* cubic copper nitride (Cu3N) (space group Pm-3m), biaxial ε∥ = +1.6%, (110) plane: DFT-HSE06 calculated minimum vertical band gap 1.654 eV, energy relative to the unstrained structure 3.547 meV per atom, mean in-plane stress σ∥ (positive = tensile) 2.520 GPa [measured: Cu3N (Pm-3m): smallest direct gap 2.15 eV (film, deposited in pure N2 at 5.0 Pa, Tauc plot)]
* orthorhombic barium azide (BaN6) (space group Fddd): B3LYP+SOC Debye characteristic temperature from elastic data 257.4 K
* RaInO6I (space group P312): DFT-r2SCAN density 6.186 g/cc, average nearest-neighbor distance ⟨dNN⟩ 2.022 Å, a-axis lattice constant 5.458 Å, c-axis lattice parameter 5.867 Å, average distance from the In site to its 6 nearest neighbors 2.169 Å
* hexagonal Zn5Si (space group P-62m): DFT-PBEsol product of resistivity and electron mean free path along the c direction 6.416 10⁻¹⁶ Ω m²
* monoclinic MgV2S4 (space group C2/m): DFT-PBEsol formation enthalpy -1.17 eV per atom
* Hf3Te2 (space group I4/mmm), +1.5% biaxial strain in the (001) plane: r2SCAN+D3(BJ) a-axis lattice constant 3.737 Å, c-axis lattice parameter 18.05 Å, density 10.41 g/cc, average nearest-neighbor distance ⟨dNN⟩ 2.953 Å, minimum first-shell distance around Te 2.945 Å, longest Te–X distance (X = first-shell neighbor) 2.986 Å [measured: unstrained Hf3Te2 (I4/mmm): a = 3.684, c = 17.901 Å (cell quoted from ICSD entry 75936)]
* Pb2SnGeP4 (space group I-4): DFT (LDA) mean atomic volume 24.0 Å3/atom
* orthorhombic Mg2SnZnO4 (space group Pmm2): optB88-vdW calculated minimum vertical band gap 1.962 eV
* cubic FeIr7 (space group Fm-3m): HISS (remark: not the ground state) mean atomic volume 13.8 Å3/atom
* orthorhombic SnSi5 (space group Imm2), uniaxial [001] strain of -1.5%: DFT-PBEsol energy relative to the unstrained structure 1.604 meV per atom, uniaxial stress (tension positive) -1.500 GPa
* MgZn3Te2SSe (space group Amm2): DFT-PBEsol electron effective mass 0.11 m_e
* antiperovskite Gd3AlC, biaxial ε∥ = -2.4%, (001) plane: DFT-r2SCAN mean atomic volume 23.2 Å3/atom